First-principles data

With HSE06+D3(BJ), we obtain for Ti₂Sn₃S₄Se₆ [P3m1, No. 156] a volume per atom of 22.0 Å³/atom. Calculations on Y₃AlSe₂ [C2/m, No. 12] with PET-MAD-S 1.6 (machine-learned potential) yield a volume per atom of 25.7 Å³/atom. With r2SCANh, we obtain for InGa₃PAs₃ [R3m, No. 160] a volume per atom of 23.3 Å³/atom. Calculations on ScMnCo4 [F-43m] with r²SCAN yield a volume per atom of 13.0 Å³/atom. Calculations on W₂InGaO₈ [Imm2, No. 44] (under an applied pressure of 4.5 GPa) with HSE yield a volume per atom of 11.0 Å³/atom. With GGA-PBEsol, we obtain for Mg₄AuCu₃ [P4/mmm, No. 123] a volume per atom of 15.6 Å³/atom. With PET-OMat-S (machine-learned potential), we obtain for LaIn2BiTe2S2 [P2/m] a volume per atom of 33.0 Å³/atom. Calculations on RaSrSeTe [R3m, No. 160] with r²SCAN yield a volume per atom of 38.8 Å³/atom. In the lab, unstrained WSe2 (P63/mmc) shows a volume of 20.15 Å³/atom (diffraction). With rev-vdW-DF2, we obtain for 2H-tungsten(IV) selenide (-3% [112̄0] uniaxial strain) a volume per atom of 20.2 Å³/atom. With TM, we obtain for Ba₂SiGeSe₆ [C2, No. 5] a volume per atom of 28.4 Å³/atom. Calculations on Si2SnGe [Cc] (-2% uniaxial strain along [001]) with MS-PBEl yield a volume per atom of 23.8 Å³/atom. Experiment gives Na2S5 (Pnma) a volume of 23.19 Å³/atom (diffraction). With HSE, we obtain for Na2S5 [C2/m] a volume per atom of 21.1 Å³/atom. Calculations on SrCdBiF [P4/nmm, No. 129] (-1% [110] uniaxial strain) with HSE yield a volume per atom of 24.8 Å³/atom. With GGA-PBEsol, we obtain for Ti₃AlC₂N₂ [P3m1, No. 156] a volume per atom of 11.1 Å³/atom. With r²SCAN, we obtain for Cd2Hg2ZnTe5 [Imm2] a volume per atom of 33.9 Å³/atom. Calculations on Ti₃Zn₂In [P4/mmm, No. 123] with HSE yield a volume per atom of 16.6 Å³/atom. Calculations on Rb₂H₂S [I4/mmm, No. 139] with PET-OMAD-S (machine-learned potential) yield a volume per atom of 22.4 Å³/atom. Calculations on L12 NiPt₃ with HSE (remark: doubtful) yield a volume per atom of 14.4 Å³/atom. Calculations on LiSr₂CuO₄ [P4/mmm, No. 123] with PBEsol+U yield a volume per atom of 12.9 Å³/atom. With r2SCAN+SOC, we obtain for Hf3ZrSn2 [P-4m2] (-1.5% biaxial strain in the (001) plane) a volume per atom of 22.0 Å³/atom. As measured, InN (P63mc) at ambient pressure has a volume of 15.39 Å³/atom (diffraction). Calculations on indium mononitride (InN) [F4̄3m, No. 216] (under an applied pressure of 2.5 GPa) with PET-OMat-S (machine-learned potential) yield a volume per atom of 15.8 Å³/atom. In the lab, unstrained Si (Fd-3m) shows a volume of 20.02 Å³/atom (diffraction). Calculations on hexagonal diamond elemental silicon [P6₃/mmc, No. 194] (biaxially strained by -1.5% in the (0001) plane) with r²SCAN yield a volume per atom of 19.6 Å³/atom. Calculations on Cs₂KInCl₄ [P2/m, No. 10] with PET-OMAD-S (machine-learned potential) yield a volume per atom of 35.4 Å³/atom. With SCAN, we obtain for La₂PtNiB₂N₂ [P4̄m2, No. 115] a volume per atom of 13.5 Å³/atom.